Computed values

DFT-r2SCAN predicts that scheelite-type bismuth orthoarsenate has a ΔHf of -1.42 eV atom⁻¹. In experiments on BiAsO4 (phase not stated), the formation enthalpy is -795.21 kJ/mol (298.15 K).
r2SCAN+rVV10 gives orthorhombic CsTe3YZn (Cmcm, #63) a density ρ of 5.21 g/cm3, a formation energy with respect to competing phases of -20 meV per atom and a cohesive energy per atom of 3.70 eV atom⁻¹. When it is measured, the density is 5.229 g/cm³ (orthorhombic, 153 K, X-ray density).
DFT-PBE gives orthorhombic CrIr (Pmma, #51) a total magnetic moment per atom of 0.00 μB per atom.
r2SCAN+rVV10 gives Cs2ZrB6O12 (R-3) a total magnetic moment per atom of 0.00 μB per atom.
VASP (HSE06 on PBE+U geometries) predicts that Cd in Ga32In4N36 has an optical emission energy Eem of 1.93 eV and an electron capture coefficient (radiative) of 0.431 10⁻¹³ cm³/s.
DFT-r2SCAN gives monoclinic BaCaF6Rb2 (P21, #4) a cell volume per atom of 20.1 Å^3/atom.
G0W0 from r2SCAN predicts that rhombohedral B2O6PbSr (R-3, #148) (start: r²SCAN) has a minimum direct G0W0 band gap (r2SCAN starting point) of 5.08 eV and an energy difference between the lowest direct and fundamental quasiparticle gaps (G₀W₀, r²SCAN starting point) of 0.70 eV.
RPBE predicts that the (11-21) surface of hexagonal BPrPt2 (P6222, #180) has a ΔE_CH3* (RPBE) of 0.47 eV, a RPBE-calculated carbon adsorption energy ΔE_C* of 2.47 eV and an E_ads(C) − E_ads(CH3) (RPBE) of 2.01 eV.
G0W0 from r2SCAN predicts that cubic zinc aluminum sulfide (ZnAl2S4) (Fd-3m, #227) (start: r²SCAN) has a minimum direct G0W0 band gap (r2SCAN starting point) of 3.99 eV and an energy difference between the lowest direct and fundamental quasiparticle gaps (G₀W₀, r²SCAN starting point) of 0.03 eV.
Our DFT code (PBEsol) gives Ru: the Ru(0001) surface with 1 O, 2 Ru and 1 H added, structure d25cec a relative energy (starting structure = 0) of 0.60 eV.
DFT-r2SCAN predicts that rhombohedral MgTl (R-3m, #166) (treated as non-magnetic) has a cell volume per atom of 25.3 Å^3/atom. In the lab, MgTl (Pm-3m) shows a volume of 23.88 Å³/atom (diffraction).
DFT-r2SCAN gives B1 zirconium(IV) carbide a ΔHf of -1.00 eV atom⁻¹. When it is measured, the formation enthalpy is -196.6 kJ/mol, or -1.019 eV/atom (B1, 298 K).
DFT-r2SCAN gives ErRh2B2C (I4/mmm) an elongation ratio of the Wulff shape of 1.13, a flatness of the Wulff polyhedron of 1, a ⟨γ⟩_Wulff of 1.84 J m-2, a formation energy of a 5-nanometer particle of -0.495 eV atom⁻¹ and an equilibrium crystal shape (ECS) sphericity Ψ of 0.95.
VASP (PBEsol with hybrid band edges) predicts that zinc-doped GaAs with a dopant concentration of 10^19.27 cm⁻³, grown at 400 °C and anion share 1 has a base-10 logarithm of the hole concentration per cm³ of 19.25, a log10 of the compensating charge concentration in cm⁻³ of 17.96, a log10 of the solid solubility limit in atoms/cm³ of 18.79 and a dopant supersaturation of 0.132 eV.
HSE (32% exact exchange) gives O-doped Al45In3N48 an energy referenced to the fully relaxed bulk binaries of 39 meV per cation.
DFT-r2SCAN gives tetragonal N3Nb4 a total magnetic moment per atom of 0.00 μB per atom.
RPBE harmonic vibrations gives Rh on Ir(111) at +1.5% strain and 120 °C a wavenumber of the C–O stretching vibration of CO adsorbed atop of 2019 cm-1.
DFT-r2SCAN predicts that the (110) surface of orthorhombic AcAlSi (Imma, #74) has a specific surface energy of 1.02 J m-2.
Our DFT code (PBEsol) predicts that ZrO2: monoclinic ZrO2 with 2 Al and 1 O added, and 2 Zr removed, in charge state −1, structure b21fac has a relative energy (starting structure = 0) of -0.51 eV.
VASP (r2SCAN) gives GaP with 1×10¹⁵ cm⁻³ Mg at +0.39% strain a BE of 46.7 meV and a root mean square (RMS) radius of 2.43 nm.
DFT-r2SCAN predicts that Ag2ZnSnS4 (I-4) has a lowest antisite pair formation energy of 0.56 eV.
DFT-HSE06 predicts that orthorhombic Ge2N2S (Cmc21, #36) has a total magnetic moment per atom of 0.00 μB per atom.
r2SCAN+rVV10 gives cubic NaRuY2 (Fm-3m, #225) a cell volume per atom of 22.4 Å^3/atom.
DFT-PBE gives cubic Co3Cr (Pm-3m, #221) (treated as non-magnetic) a density ρ of 9.02 g/cm3, a cohesive energy per atom of 4.74 eV atom⁻¹ and a DOS at the Fermi level of 1.39 per eV per atom.
DFT-r2SCAN gives monoclinic Lu3NaO5 (C2/m, #12) a density ρ of 8.16 g/cm3 and a cohesive energy per atom of 6.50 eV atom⁻¹.
r2SCAN+rVV10 predicts that vacancy-ordered double perovskite cesium hexaiodotellurate(IV) has a cell volume per atom of 44.3 Å^3/atom.
r2SCAN+U predicts that monoclinic CrGe2LiO6 (Cm, #8) has a site magnetic moment (max.) of 2.38 Bohr magnetons, a saturation magnetisation μ_0M_s of 0.00 T and a min(E_non-FM) − EFM of -28 meV per magnetic atom. Measurements on CrGe2LiO6 (P21/c) find an ordered moment of 2.33 μB (for Cr).
DFT-r2SCAN gives cubic CsF6NiRb (F-43m, #216) a cell volume per atom of 18.2 Å^3/atom.
PET-MAD, on a structure that it relaxed and DFT didn't predicts that the (110) surface of B2 RhGa (Pm-3m) has a carbon adatom adsorption energy Ead predicted by an ML potential on its own relaxed structure of 3.48 eV, a CH3 adsorption energy from relaxation with a machine-learned potential of 0.66 eV and an adsorption energy difference E_ads(C) − E_ads(CH3) from MLIP relaxations of 2.82 eV.
DFT-r2SCAN predicts that platinum (Pt) (treated as non-magnetic) has a cell volume per atom of 15.3 Å^3/atom. When Pt (Fm-3m) is measured, the volume is 15.09 Å³/atom (diffraction).
VASP (PBEsol) predicts that Ge, doped with 10^20 cm⁻³ Ga, grown at 850 °C (remark: an upper limit) has a log10 of the compensating charge concentration in cm⁻³ of 12.
DFT-HSE06 predicts that HfNF (Pmmn) has a calculated band gap of 3.46 eV.